At the SevenNet-l3i5 (machine-learned potential) level, MoO2 (#227) shows a volume of 15 Å³ per atom. Experimentally, MoO2 (P21/c) has a volume of 10.96 Å³/atom (diffraction).
At the SevenNet-0 (machine-learned potential) level, ordered ZnS0.5Se0.5 (#8) shows a volume of 22 Å³ per atom.
At the SevenNet-0+D3(BJ) (machine-learned potential) level, Ta2O5 (#8) shows a volume of 13 Å³ per atom. In experiments on Ta2O5 (Pmmm), the volume is 12.73 Å³/atom (diffraction).
According to GFN1-xTB (tight binding), ordered AgBr0.25Cl0.75 (#221) has a volume of 23 Å³ per atom.
At the PBE level, Zn3PbSn2As2P4 (#24) shows a volume of 25 Å³ per atom.
At the PBE level, L12 PtAu3 (#221) shows a volume of 18 Å³ per atom.
According to PET-OMat-S (machine-learned potential), Nb3Cr3Ga2 (#155) has a volume of 15 Å³ per atom.
At the PBEsol level, ZrCuSiP (#129) shows a volume of 15 Å³ per atom.
At the r2SCAN+D3(BJ) level, TaNbC2 (P4/mmm) shows a volume of 11 Å³ per atom.
At the PBEsol level, NaYS2 (R-3m) shows a volume of 22 Å³ per atom. Experiment gives it a volume of 22.49 Å³/atom (302 K, diffraction).
At the SevenNet-0 (machine-learned potential) level, ordered Si0.75Ge0.25O2 (#12) shows a volume of 8 Å³ per atom.
According to PBE+D3(BJ), TiPtSe2Te2 (#156) has a volume of 23 Å³ per atom.
According to PET-OMAD-S (machine-learned potential), ordered Al0.5Ga0.5P (#156) has a volume of 20 Å³ per atom.
According to MACE-MPA-0 (machine-learned potential), In2Ga2AlAs5 (Cm) has a volume of 26 Å³ per atom.
At the MACE-MPA-0 (machine-learned potential) level, SnGeSeTe (#8) shows a volume of 29 Å³ per atom.
At the PBEsol level, ordered InBr0.5I0.5 (#12) shows a volume of 33 Å³ per atom.